Within PET-OMat-S (machine-learned potential), pyrite-type CdSe2 (Pa-3) (+2% biaxial strain in the (001) plane) is found to have an atomic volume of 26.2 Å^3/atom.
Within r2SCAN, N4NbTa2Ti (R3m) (at 8 gigapascals) is found to have an atomic volume of 10.1 Å^3/atom.
In the lab, Sn (I41/amd) shows a volume of 27.05 Å³/atom (diffraction). Within PET-MAD-S 1.6 (machine-learned potential), fcc tin is found to have an atomic volume of 27.2 Å^3/atom.
C2TaZr (R-3m) (uniaxially strained by -1.2% along [0001]) was studied in PET-OMat-S (machine-learned potential), where its atomic volume equals 12.0 Å^3/atom.
Hf2SSeTe2 (C2/m) was studied in SevenNet-0 (machine-learned potential), where its atomic volume equals 28.0 Å^3/atom.
Within PBE, Zr9V3ReSi (P63/mmc) is found to have an atomic volume of 20.0 Å^3/atom.
Ga3La2Mn (P63/mmc) was studied in PBE, where its atomic volume equals 21.6 Å^3/atom.
BiLuO3 (I4/mcm) was studied in MACE-MPA-0 (machine-learned potential), where its atomic volume equals 15.7 Å^3/atom.
Within PBEsol, Al2CdPd (Fm-3m) is found to have an atomic volume of 16.1 Å^3/atom.
BST50 (BaSrTi2O6) (Amm2) (uniaxially strained by -0.75% along [001]) was studied in PBE, where its atomic volume equals 12.9 Å^3/atom.
FeMn3Zn4 (P4/mmm) was studied in PET-OMat-S (machine-learned potential), where its atomic volume equals 13.3 Å^3/atom.
Within PBE, Ge13Si3 (Cm) is found to have an atomic volume of 23.2 Å^3/atom.